rSCAN predicts that Ti2NbN3 (P-3m1) (+2.4% biaxial strain in the (0001) plane) has a density of states N(E) averaged over approximately E_F ± 0.2 eV of 0.477 states/eV per atom.

r2SCAN meta-GGA predicts that orthorhombic In4NP2As (Amm2, no. 38) (at 8 GPa) has a density of states N(E) averaged over approximately E_F ± 0.2 eV of 0.081 states/eV per atom.

DFT (PBEsol) predicts that tetragonal SrPbNb2O6 (strontium lead niobium oxide) (P4/mmm, no. 123) has a density of states N(E) averaged over approximately E_F ± 0.2 eV of 0.308 states/eV per atom.

SCAN predicts that orthorhombic ordered Hf0.5Ti1.5N (Amm2, no. 38) has a density of states N(E) averaged over approximately E_F ± 0.2 eV of 0.445 states/eV per atom.

DFT (PBE) predicts that corundum-type Ti2O3 (R-3c) (on the lattice of Fe2O3) (remark: doubtful) has a density of states N(E) averaged over approximately E_F ± 0.2 eV of 0.402 states/eV per atom.

DFT (PBEsol) predicts that rhombohedral YNiO3 (yttrium nickelate) (R-3c, no. 167) has a density of states N(E) averaged over approximately E_F ± 0.2 eV of 0.368 states/eV per atom, a degree of spin polarisation around E_F of -15.01 % and a highest spin moment of any atom of 0.226 Bohr magnetons. Measurements on YNiO3 (monoclinic distorted perovskite, insulating state, P21/c) find an ordered moment of 0.7 μB (powder, for Ni).

PBE+SOC predicts that cubic ordered Ba0.25Sr0.75 (Fm-3m, no. 225) has a density of states N(E) averaged over approximately E_F ± 0.2 eV of 1.409 states/eV per atom, a mean Fermi velocity ⟨v_F⟩ of 2.258 10⁵ m/s, an isotropic shear modulus μ (Hill approximation) of 5.58 GPa, a Young's modulus (Voigt–Reuss–Hill average) of 14.32 GPa, an elastic modulus C11 of 13.09 GPa and an elastic modulus C12 of 9.90 GPa.

DFT (PBEsol) gives fluorite-type cobalt disilicide (Fm-3m, no. 225) (+1% biaxial strain in the (001) plane) a density of states N(E) averaged over approximately E_F ± 0.2 eV of 0.344 states/eV per atom, a mean Fermi velocity ⟨v_F⟩ of 7.436 10⁵ m/s, a strain energy E_s of 1.789 meV atom⁻¹ and an average of the two in-plane principal stresses (tension taken as positive) of 2.331 GPa.

DFT (PBE) predicts that orthorhombic Ta2NbC3 (tantalum niobium carbide) (Immm, no. 71) (+1.8% shear strain between [100] and [010]) has a density of states N(E) averaged over approximately E_F ± 0.2 eV of 0.322 states/eV per atom, a strain energy E_s of 1.906 meV atom⁻¹ and a shear stress component of 3.067 GPa.

r2SCAN meta-GGA gives trigonal CSi3 (P3m1, no. 156) a density of states N(E) averaged over approximately E_F ± 0.2 eV of 0.183 states/eV per atom and a mean Fermi velocity ⟨v_F⟩ of 5.149 10⁵ m/s.

DFT (PBE) gives orthorhombic HfV2O6 (hafnium vanadium oxide) (C222, no. 21) a density of states N(E) averaged over approximately E_F ± 0.2 eV of 0.238 states/eV per atom, a degree of spin polarisation around E_F of 97.01 % and a highest spin moment of any atom of 0.941 Bohr magnetons.

DFT (PBEsol) predicts that h-TiAl2 (+0.75% biaxial strain in the (001) plane) has a density of states N(E) averaged over approximately E_F ± 0.2 eV of 0.449 states/eV per atom, a strain energy E_s of 1.135 meV atom⁻¹ and an average of the two in-plane principal stresses (tension taken as positive) of 1.651 GPa.